Calculated properties

NiP2GeSe6 (space group C2) was studied in r2SCAN+rVV10, where its highest spin magnetic moment among all atomic sites equals 1.316 Bohr magnetons.
Within r2SCAN, AgFeS₂O₈ (space group C2/m) is found to have a highest spin magnetic moment among all atomic sites of 4.190 Bohr magnetons.
Within PBE, MnRu15Al4 (space group P4/mmm) is found to have a highest spin magnetic moment among all atomic sites of 1.950 Bohr magnetons.
Mn₃SeO₆ (space group R3) was studied in PBE, where its highest spin magnetic moment among all atomic sites equals 4.409 Bohr magnetons.
Within revTPSS, TiVO₄ (space group Pmn2₁) is found to have a highest spin magnetic moment among all atomic sites of 0.958 Bohr magnetons.
Within PBE, LaMn₃As₃ (space group P6₃/mmc) is found to have a highest spin magnetic moment among all atomic sites of 3.760 Bohr magnetons.
Within PBE, MgFe6GaGe5 (space group P-6m2) is found to have a highest spin magnetic moment among all atomic sites of 1.630 Bohr magnetons.
Within PBE+U, Li2Mn2Ge2O7 (space group Ama2) is found to have a highest spin magnetic moment among all atomic sites of 4.570 Bohr magnetons.
Within LDA, CrVTe₄ (space group P6̄m2) is found to have a highest spin magnetic moment among all atomic sites of 0.702 Bohr magnetons.
Mn₄Se₃Te (space group Pmm2) (uniaxially strained by -3.6% along [100]) was studied in LDA, where its highest spin magnetic moment among all atomic sites equals 3.849 Bohr magnetons.
Within r2SCAN, KCrH₃ (space group Pm3̄m) is found to have a highest spin magnetic moment among all atomic sites of 3.820 Bohr magnetons.
Experiment gives NiCO3 (R-3c) an ordered moment of 1.9 μB (for Ni, at 4.5 K, by neutron diffraction, on a powder). gaspéite (nickelous carbonate) (+1% biaxial (0001) strain at constant perpendicular cell length) was studied in PBE, where its highest spin magnetic moment among all atomic sites equals 1.589 Bohr magnetons, its strain energy per atom equals 1.512 meV per atom and its mean in-plane stress σ∥ (positive = tensile) equals 3.436 GPa.
copper cobalt tin sulphide (Cu₂CoSnS₄) (space group Fmm2) was studied in mBJ, where its highest spin magnetic moment among all atomic sites equals 2.380 Bohr magnetons.
Within r2SCAN, MnVO₂F₄ (space group P3₁) is found to have a highest spin magnetic moment among all atomic sites of 3.700 Bohr magnetons.
Within PBE+U, CdCoAs₂O₇ (space group C2/c) is found to have a highest spin magnetic moment among all atomic sites of 2.720 Bohr magnetons.
Within PBEsol, a free-standing 2D crystal of MnP₂GeSe₆ is found to have a highest spin magnetic moment among all atomic sites of 4.044 Bohr magnetons.
RbNiPbF₇ (space group Cmcm) was studied in r2SCAN, where its highest spin magnetic moment among all atomic sites equals 1.760 Bohr magnetons.
Within PBEsol, Fe3Co3Si2 (space group R3m) is found to have a highest spin magnetic moment among all atomic sites of 2.689 Bohr magnetons.
NiHfF₆ (space group Fm3̄m) was studied in r2SCAN, where its highest spin magnetic moment among all atomic sites equals 1.804 Bohr magnetons.
Within PBE+U, BaSrMn₃F₁₀ (space group C2/m) is found to have a highest spin magnetic moment among all atomic sites of 4.670 Bohr magnetons.
Ni₃SO₆ (space group R3) (-0.75% (0001) biaxial strain) was studied in LDA+U (remark: not the ground state), where its highest spin magnetic moment among all atomic sites equals 1.694 Bohr magnetons.
In the lab, MnS (α, Fm-3m) at ambient pressure shows an ordered moment of 5 μB (for Mn, low temperature, neutron diffraction). Within PBEsol, manganous sulfide (MnS) (space group P6₃/mmc) (at a pressure of 2.5 GPa) is found to have a highest spin magnetic moment among all atomic sites of 2.679 Bohr magnetons.
Within MS2, AgCrSeTe (space group R3m) (+3% (0001) biaxial strain) is found to have a highest spin magnetic moment among all atomic sites of 2.773 Bohr magnetons.
Within PBE, TiMn₂Pd₃ (space group P31m) is found to have a highest spin magnetic moment among all atomic sites of 3.720 Bohr magnetons.